formula & symmetry & case & experiment & theory & remark & result \\
\hline
AlBNP & P3m1 & under -1% of biaxial strain in the (0001) plane (on the ordered crystal's own axes) & - & HSE03 & - & calculated widest band gap in the vicinity of the Fermi level 1.762 eV; calculated highest occupied to lowest unoccupied eigenvalue gap 1.762 eV \\
GaTe & - & 2D slab & - & GGA-PBE & - & calculated band gap E$_g$ 1.45 eV \\
trirutile Ta$_2$MgO$_6$ & - & - & a = 4.71, c = 9.2 Å (tetragonal, FeTa2O6 type) & GGA-PBEsol & - & cell parameter a 4.715 angstrom; lattice constant c 9.162 angstrom; volumetric mass density 7.861 g cm⁻³; average nearest-neighbor distance 1.984 angstrom; shortest interatomic distance 1.967 angstrom \\
NiAgCu2 & P-3m1 & (10-10) surface, 4.6 Å film & - & GGA-PBE & - & near-Fermi-level density of states (DOS, window half-width ≈ 0.2 eV) 0.729 states/eV per atom \\
YCu & - & (110) film, about 7 Å thick & - & GGA-PBEsol & - & calculated band gap E$_g$ 0.00 eV \\
CoPt2Ni & Pmmm & (110) surface, 6.4 Å film & - & GGA-PBEsol & - & near-Fermi-level density of states (DOS, window half-width ≈ 0.2 eV) 1.314 states/eV per atom; spin polarization near E$_F$ -63.60 %; largest single-site spin moment (m$_{max}$) 2.003 μB \\
Ti$_2$BiNaO$_6$ & R3 & neutral sodium antisite on the titanium site (6-fold site), 30-atom cell, from the pure elements & - & r2SCAN meta-GGA & - & energy of formation 9.37 eV \\
TiSi$_2$ & - & (001)-cut slab, about 11 Å thick & - & SCAN & - & near-Fermi-level density of states (DOS, window half-width ≈ 0.2 eV) 0.542 states/eV per atom \\
RbC$_8$ & P6/mmm & - & RbC8 (Fddd): highest zone-centre phonon = 1490 cm⁻¹ (4 K, Raman) & PET-MAD-S 1.6 (machine-learned potential) & without LO-TO splitting & highest phonon wavenumber at q = 0 (without LO–TO splitting) 1105 1/cm \\
ordered AlP$_{0.5}$As$_{0.5}$ & R3m & under +1.2% of biaxial strain in the (0001) plane ({111} on the underlying cubic axes) & - & PBEsol0 & - & calculated widest band gap in the vicinity of the Fermi level 2.936 eV; calculated highest occupied to lowest unoccupied eigenvalue gap 2.936 eV \\
Nb$_2$Ti$_3$ZrN$_6$ & P4/mmm & - & - & GGA-PBEsol & - & near-Fermi-level density of states (DOS, window half-width ≈ 0.4 eV) 0.427 states/eV per atom \\
SnGeSiC & Pmn2$_1$ & - & - & GGA-PBEsol & - & calculated band gap E$_g$ 0.00 eV \\
AlGaInN$_3$ (001) surface & P2$_1$ & 4.9 Å film & - & GGA-PBE & - & EA 4.41 eV \\
FeCo & - & (110)-cut slab, about 10 Å thick & - & GGA-PBEsol & - & WF 5.02 eV \\
TiHf$_2$CN$_2$ & P3m1 & silicon on the carbon site, 1 in 4 & - & DFT-LDA & doubtful: it includes the strain energy of another functional's geometry & substitutional energy 3.68 eV \\
Ag4Te3 & R-3m & - & - & PBE+D3(BJ) & doubtful: it includes the strain energy of another functional's geometry & ΔE$_f$ 0.03 eV atom⁻¹ \\
Mg$_3$CaH$_8$ & Immm & neutral vacancy on the magnesium sublattice (site 1 of 2), 24-atom cell, from the pure elements & - & PET-OMat-S (machine-learned potential) & - & energy of formation 4.53 eV \\
WGe$_2$ & I4/mmm & - & - & MS2 & - & near-Fermi-level density of states (DOS, window half-width ≈ 0.4 eV) 0.255 states/eV per atom \\
Zn$_2$MgO$_3$ & P3m1 & silver on the zinc site (site 4 of 4), 1 in 12 & - & PET-OMat-S (machine-learned potential) & - & substitutional energy 3.59 eV \\
wurtzite AlN & P63mc & (11-20) surface, 11.0 Å film & AlN (P63mc): ionisation energy = 9.5 eV (air-exposed epitaxial film, unchanged after sputter and anneal, synchrotron ARUPS) & GGA-PBE & - & ionization potential 5.79 eV \\
α-TeO$_2$ & - & neutral vacancy on the tellurium sublattice, 24-atom cell, Te-rich & - & GGA-PBE & - & energy of formation 5.24 eV \\
VMg$_2$Br$_6$ & P$\bar{3}$1m & - & - & GGA-PBEsol & - & bulk modulus B$_0$ 45 GPa \\
MgZn & - & (100) film, about 8 Å thick ({11-20} on the underlying hexagonal axes), with Al for the outermost Mg & - & GGA-PBE & - & near-Fermi-level density of states (DOS, window half-width ≈ 0.2 eV) 0.360 states/eV per atom \\
PbSi$_2$C$_3$ (100) surface & Imm2 & 6.5 Å film & - & PBE+D3 & doubtful: it includes the strain energy of another functional's geometry & E$_{surf}$ 2.21 J/m2 \\
InSbSe$_2$Te & - & tin on the antimony site in a sheet, 25% Sn & - & GGA-PBE & - & calculated highest occupied to lowest unoccupied eigenvalue gap 0.000 eV \\
PbSb2O6 & P-31m & (11-20) surface, 8.1 Å film & - & r2SCAN meta-GGA & - & ionization potential 7.52 eV \\
Ta$_2$O$_5$ & Cmmm & - & Ta2O5 (phase not stated): band gap = 4.0 eV & HSE06@PBE & - & calculated band gap E$_g$ 3.96 eV \\
CdH$_2$O$_2$ & P$\bar{3}$m1 & 2D slab, 2 layers & - & DFT-LDA & doubtful & harmonic mean of the directional hole effective masses 1.090 m_0 \\
TiMo2Si6 & C222 & (001) surface, 6.5 Å film & - & GGA-PBE & - & WF 4.11 eV \\
Al$_3$N$_2$P & P3m1 & scandium on the aluminum site (site 3 of 6), 1 in 18 & - & GGA-PBE & - & substitutional energy -1.28 eV \\
spinel Ni$_2$GeO$_4$ & - & antimony on the germanium site, 1 in 4 & - & GGA-PBEsol & doubtful & substitutional energy 1.83 eV \\
La$_4$N$_2$Se$_3$ (100) surface & Pnnm & 10.8 Å film & - & GGA-PBEsol & - & ionization potential 4.25 eV \\